Computed values

RPA@r2SCAN run on 1T-TiSe2 (space group P-3m1, no. 164), under 4 GPa pressure, initially 1T with octahedral coordination finished: enthalpy relative to the R-3m phase = -82.18 meV/atom
LC-ωPBE run on La3FeO6 (space group Cmc21) finished: maximum atom-resolved spin moment = 4.047 Bohr magnetons, median of the optical transition energies = 16.71 eV
PBEsol run on tantalum zinc nitride (Ta3ZnN) (space group Cmcm, no. 63) finished: electronic density of states near the Fermi level (within about 0.2 eV) = 0.404 states/eV per atom, Voigt–Reuss–Hill shear modulus = 102.7 GPa, Young's modulus (Voigt–Reuss–Hill average) = 269.8 GPa, polycrystalline Poisson's ratio ν (Hill average) = 0.314, polycrystalline longitudinal sound velocity = 5.058 km s⁻¹, polycrystalline transverse sound velocity = 2.634 km s⁻¹
PBEsol run on Sc2GaAl2N5 (space group I-4m2) finished: electron effective mass = 0.76 m₀
TM run on tantalum niobium tungsten selenide (Ta2NbWSe8) (space group Pmm2, no. 25), under biaxial strain of +4.5% in the (010) plane finished: electronic density of states near the Fermi level (within about 0.4 eV) = 0.605 states/eV per atom
PBEsol run on lithium nitride (Li3N) (space group Cmcm, no. 63) finished: V/N = 8 A^3/atom [measured: Li3N (P6/mmm): volume = 11.36 Å³/atom (diffraction)]
r2SCAN+rVV10 run on C7H10O5 (space group P1, no. 1) (remark: doubtful) finished: electron effective mass = 4.79 m₀
WC run on Y2AuMg intermetallic (space group Fm-3m, no. 225), +2% equibiaxial strain in (111), other strain components zero finished: electronic density of states near the Fermi level (within about 0.2 eV) = 0.877 states/eV per atom, Fermi-surface average of vF = 3.313 10⁵ m/s
r²SCAN run on MnP-type PdGe, under biaxial strain of -2.4% in the (001) plane finished: maximum first-shell Pd–neighbour separation r_max = 3.008 angstrom, strain perpendicular to the (001) plane = 2.750 %
rVV10 run on As5P3 (space group P1, no. 1), P1 chemical order, 75% hetero-pairs (remark: doubtful: the gap is so narrow that the bands may be crossed or inverted) finished: calculated bandgap = 0.0 eV
GAM run on CsCuBr2I (space group I4/mmm, no. 139) finished: lowest ω_opt(Γ) (< 0 if imaginary) = -25.47 1/cm
r²SCAN run on CuSiF6 (space group P-1, no. 2) finished: magnetic moment per atom = 0.1 μ_B/atom
HSE06+D3 run on Mo3Se4Te2 (space group P3m1, no. 156) finished: calculated bandgap = 0.9 eV
PBEsol run on cerium zinc nitride (Ce3ZnN) (space group P4/mmm, no. 123) finished: compression modulus = 75 GPa
r²SCAN run on InAl3N2As2 (space group Cm) finished: V/N = 17 A^3/atom
rev-vdW-DF2 run on sodium platinum fluoride (Na2PtF6) (space group P-3m1, no. 164) (remark: doubtful) finished: electron effective mass = 1.74 m₀
PBEsol run on cesium lithium palladium hydride (Cs3LiPd2H4) (space group Amm2, no. 38) (remark: doubtful) finished: hole effective mass mh* harmonically averaged over directions = 0.996 m₀
MACE-MPA-0 (machine-learned potential) run on Ag2TiS2Te (space group Cmc21) finished: compression modulus = 33 GPa
PBEsol run on cesium europium telluride (CsEuTe2) (space group P63/mmc, no. 194), -1.2% axial strain in the [0001] direction finished: average transverse strain = 0.520 %
PBEsol run on Sc5AgS8 (space group F-43m) finished: lowest ω_opt(Γ) (< 0 if imaginary) = 80.23 1/cm, optical birefringence (extraordinary minus ordinary) = 0.000
LDA+SOC run on ZrPd3 (space group Pm-3m), on the lattice of YPd3 finished: electronic density of states near the Fermi level (within about 0.2 eV) = 0.592 states/eV per atom, Fermi-surface average of vF = 1.975 10⁵ m/s
r2SCAN+D3(BJ) run on potassium cadmium tin chloride (K2CdSnCl6) (space group R3, no. 146) finished: hole effective mass mh* harmonically averaged over directions = 0.929 m₀
PBEsol run on vanadium hafnium sulfide (VHfS4) (space group I-4, no. 82), ferromagnetic (110) sheets with alternating magnetization finished: magnetic moment per atom = 0.0 μ_B/atom
HSE06 run on NbAuIn (space group P63/mmc) finished: second-order elastic constant C33 = 260.1 GPa, second-order elastic constant C44 = 59.69 GPa, polycrystalline Poisson's ratio ν (Hill average) = 0.341, polycrystalline longitudinal sound velocity = 4.341 km s⁻¹, polycrystalline transverse sound velocity = 2.135 km s⁻¹, θD^el = 269.1 K
sX-LDA run on CaPdAs (space group P-6m2) finished: V/N = 20 A^3/atom
rev-vdW-DF2 run on SnWSe4 (space group P2/m) finished: electronic density of states near the Fermi level (within about 0.2 eV) = 0.395 states/eV per atom
rev-vdW-DF2 run on chromium manganese selenide (Cr3MnSe8) (space group R-3m, no. 166), under biaxial strain of -1.5% in the (0001) plane finished: V/N = 20 A^3/atom
PET-OMAD-S (machine-learned potential) run on Sn2Pb3Se2Te3 (space group Imm2, no. 44) finished: formation energy = -0.4 eV per atom
SOGGA run on Ba2Ca2SbBiS (space group I4mm, no. 107) finished: V/N = 34 A^3/atom
SCAN run on HfZr4C4As (space group I4/mmm, no. 139) finished: calculated bandgap = 0.0 eV
SevenNet-l3i5 (machine-learned potential) run on barium calcium hafnium oxide (BaCaHf2O6) (space group Pmm2, no. 25) finished: V/N = 14 A^3/atom
PET-OMat-S (machine-learned potential) run on Ba2Mg4Cu2ZnCd (space group P4mm, no. 99) finished: V/N = 26 A^3/atom